Calculated properties

* Sr4Ba2Se3Te3 (C2/m, #12): vdW-DF3-opt1 volume 34.9 Å^3/atom
* CsH2N (Cm, #8), under biaxial strain of -1% in the (100) plane: PET-MAD-S 1.6 (machine-learned potential) (remark: doubtful: it relaxed to a cell whose proportions differ from the given one's by over 8%) half-trace of the in-plane stress tensor (compression negative) -0.210 GPa
* Si3N2O3 (Cmcm, #63): HSE (remark: doubtful: it relaxed to a cell whose proportions differ from the given one's by over 8%) polycrystalline transverse sound velocity 5.853 km s⁻¹, elastic-constant Debye temperature T_D 930.6 K
* wurtz-kesterite ZnCu2SiS4, -2% axial strain in the [100] direction: r²SCAN computed band-gap energy 2.21 eV; vs experiment: unstrained ZnCu2SiS4 (orthorhombic, wurtzite-derived, Pmn21): band gap 3.04 eV
* Pt2NbSe4Te2 (C2/m, #12): HSE (remark: doubtful: it includes the strain energy of another functional's geometry) formation enthalpy -0.37 eV/atom
* HgZnAgI5 (P1, #1): r2SCAN+D3(BJ)-ATM mean electronic dielectric constant ε_∞ 4.285, directionally averaged long-wavelength refractive index 2.070
* SnHfO4 (Pmmm, #47): GGA-PBEsol formation enthalpy -2.62 eV/atom
* NiZn5O6 (C2/m, #12), shear strain of +3% between the [100] and [010] directions: PET-OMat-S (machine-learned potential) strain energy 1.863 meV per atom, τ 2.013 GPa
* SbInSe2Te (Cm, #8), lattice fixed to that of SbGaSe2Te: r2SCAN+D3(BJ) (remark: without LO-TO splitting) ω_max(Γ) 220 cm^-1
* B4N3P (Cm, #8): r2SCANh computed band-gap energy 1.70 eV
* MoTi2B6 (P6/mmm, #191): LDA average DOS within approximately ±0.2 eV of the Fermi level 0.324 states/eV per atom
* PbGa2CdAs4 (I-42m, #121): LAK (remark: doubtful: it includes the strain energy of another functional's geometry) formation enthalpy -0.24 eV/atom
* NbTi3C3N (Amm2, #38): r²SCAN volume 10.3 Å^3/atom
* hcp In (P63/mmc, #194): r²SCAN average DOS within approximately ±0.2 eV of the Fermi level 0.463 states/eV per atom, mean Fermi speed 14.01 10⁵ m/s
* CsK2BiF6 (R3): SevenNet-l3i5 (machine-learned potential) second-order elastic constant C44 11.38 GPa, max. Γ phonon freq. (computed cell) 422.2 cm^-1, ν_VRH 0.303, longitudinal wave velocity of the polycrystalline aggregate 3.069 km s⁻¹, polycrystalline transverse sound velocity 1.631 km s⁻¹, elastic-constant Debye temperature T_D 193.1 K
* CaSrF4 (P4/mmm, #123): PET-OMAD-S (machine-learned potential) lattice thermal conductivity at 300 K, averaged over x, y and z 4.709 W m-1 K-1, in-plane (⊥ c) lattice thermal conductivity at 300 K 5.074 W m-1 K-1, c-axis component of the lattice thermal conductivity tensor at 300 K 3.979 W m-1 K-1, orientation-averaged phonon thermal conductivity at 300 K for isotopically pure material 4.717 W m-1 K-1; vs experiment: CaSrF4 (alloy, Fm-3m): thermal conductivity 3.38 W/(m K) (295 K)
* SnZn4Ge3N8 (P1, #1): GGA-PBEsol formation enthalpy -0.23 eV/atom
* In3Hg2Cu3Te8 (P-4, #81): HSE computed direct band gap 0.732 eV, orientationally averaged effective hole mass (harmonic average) 0.145 m₀
* SnCdAg2Br6 (R3, #146): r²SCAN elastic-constant Debye temperature T_D 129.9 K
* Zn2PdTa3 (P4/mmm, #123): PET-OMat-S (machine-learned potential) volume 16.2 Å^3/atom
* Al5PSb4 (I-4, #82), under biaxial strain of -2.4% in the (001) plane: r²SCAN strain energy 10.07 meV per atom, half-trace of the in-plane stress tensor (compression negative) -2.518 GPa
* Cd3MgO4 (P-43m, #215), uniaxial [110] strain of +1.5%, laterally clamped: HSE12 computed band-gap energy 2.23 eV
* CdPb4S5 (R-3m, #166): PET-OMAD-S (machine-learned potential) wavenumber of the lowest-lying optical phonon at the Brillouin zone centre (negative if imaginary) 33.62 cm^-1
* PtPdSr2H8 (C2/m, #12): r²SCAN mass per unit volume 5.439 g cm⁻³, mean NN distance 1.808 angstrom, lattice constant a 8.220 angstrom, b 4.981 angstrom, c-axis lattice parameter 8.227 angstrom, conventional unit-cell parameter β 118.5 degrees
* WMo3 (Fm-3m, #225): r²SCAN wavenumber of the lowest-lying optical phonon at the Brillouin zone centre (negative if imaginary) 174.5 cm^-1
* half-Heusler TiPtGe (F-43m), at 5 GPa: OFR2 volume 16.9 Å^3/atom
* RhIr2Fe (I-4m2, #119): r²SCAN (remark: without LO-TO splitting) ω_max(Γ) 214 cm^-1
* ScAgZn2 (Fm-3m): rSCAN volume 16.4 Å^3/atom
* Ir3Mg (Imm2, #44), under biaxial strain of -2.25% in the (001) plane, other dimensions fixed: WC average DOS within approximately ±0.2 eV of the Fermi level 0.439 states/eV per atom, mean Fermi speed 5.859 10⁵ m/s
* LuLa3O6 (P3m1, #156), under 15 GPa: HSE computed direct band gap 5.424 eV
* Al4GdY (F-43m, #216): AM05+U volume 20.0 Å^3/atom
* chalcopyrite BeGeN2, under biaxial strain of +1.6% in the (001) plane: HSE06+BSE real part of the complex refractive index at 589 nm with excitonic effects 2.341